Calculated properties

10H-SiC [#156] (+3.6% (0001) biaxial strain, out-of-plane dimension fixed) was studied in HSE06@PBE, where its calculated energy band gap equals 2.73 eV. Measurements on unstrained SiC (4H, P63mc) find a band gap of 3.23 eV (300 K).
intermetallic Fe$_4$CoPdNi$_2$ [#123] was studied in DFT (PBE), where its calculated energy band gap equals 0.00 eV.
hafnium titanium molybdenum nitride (Hf$_2$TiMoN$_4$) [#99] (under an applied pressure of 9 GPa) was studied in r2SCAN meta-GGA, where its calculated energy band gap equals 0.00 eV.
yttrium aluminum nitride (YAlN$_2$) [#156] was studied in HSE06+D3(BJ), where its calculated energy band gap equals 2.98 eV.
Within HSE06@PBE, InGaAl6N8 [Pm] is found to have a calculated energy band gap of 3.75 eV.
niobium vanadium carbide (Nb$_4$VC$_5$) [#166] (under an applied pressure of 6 GPa) was studied in PBE+SOC, where its calculated energy band gap equals 0.00 eV.
cubic perovskite HfSrO$_3$ was studied in DFT-LDA, where its calculated energy band gap equals 3.60 eV. As measured, it has a band gap of 6.1 eV (cubic perovskite).
Within SCAN, scandium lutetium aluminum oxide (ScLuAl$_2$O$_6$) [#164] (+1.5% shear, axes [0001] and [1-100]) is found to have a calculated energy band gap of 4.59 eV.
Within HSE06@PBE, zinc tin oxide (ZnSnO$_3$) [#155] (R3 starting geometry) is found to have a calculated energy band gap of 3.00 eV. When ZnSnO3 (R-3) is measured, the optical gap is 3.7 eV (at an unstated temperature, by optical absorption).
barium lanthanum niobium oxide (Ba$_2$LaNbO$_6$) [#12] (-3% (100) biaxial strain, out-of-plane dimension fixed) was studied in HSE06@PBE, where its calculated energy band gap equals 5.11 eV.
AlGa3P4 [P-43m] (-1.2% biaxial strain in the (001) plane) was studied in GW (G0W0@PBEsol), where its calculated energy band gap equals 1.92 eV.
Ni$_4$GeSi$_3$ [#38] (+1.5% (001) biaxial strain, out-of-plane dimension fixed) was studied in DFT-LDA, where its calculated energy band gap equals 0.00 eV.
Within DFT (PBEsol), tantalum tungsten nitride (Ta$_2$W$_3$N$_5$) [#8] ((010)-plane biaxial strain: +1.5%) is found to have a calculated energy band gap of 0.00 eV.
indium niobium oxide (InNbO$_4$) [#115] was studied in GW (G0W0@PBE), where its calculated energy band gap equals 3.04 eV.
alpha-Pt$_2$Si (uniaxially strained by +1% along [001]) was studied in rSCAN, where its calculated energy band gap equals 0.00 eV.
Within HSE06 hybrid DFT, AlB$_2$N$_2$As [#8] (in the AlB$_2$N$_2$P lattice) is found to have a calculated energy band gap of 2.11 eV.
InGaAlN3 [P3m1] (+0.75% biaxial strain in the (0001) plane) was studied in DFT (PBE), where its calculated energy band gap equals 0.61 eV.
Within r2SCAN meta-GGA, intermetallic W$_2$PtAl$_5$ [#123] is found to have a calculated energy band gap of 0.00 eV.
wurtzite GaP [P63mc] was studied in GW (G0W0@PBE), where its calculated energy band gap equals 2.02 eV. In the lab, GaP (P63mc) shows a band gap of 2.19 eV (nanostructure, film, 10 K, photoluminescence excitation).
Within HSE06@PBE, Li4AlGa3O8 [P1] (+1.2% biaxial strain in the (001) plane) is found to have a calculated energy band gap of 5.41 eV.
Within PBE0, delafossite CrAgO$_2$ [#166] is found to have a calculated energy band gap of 3.51 eV. When it is measured, the band gap is 1.68 eV.
Within revPBE, rock-salt InTe is found to have a calculated energy band gap of 0.00 eV. Experiment gives InTe (tetragonal TlSe-type, I4/mcm) a band gap of 0.4 eV (77 K, scanning tunnelling spectroscopy).
Within r2SCAN meta-GGA, SnSi$_3$O$_8$ [#65] is found to have a calculated energy band gap of 4.31 eV.
Within r2SCAN meta-GGA, intermetallic NiFe [#221] is found to have a calculated energy band gap of 0.00 eV.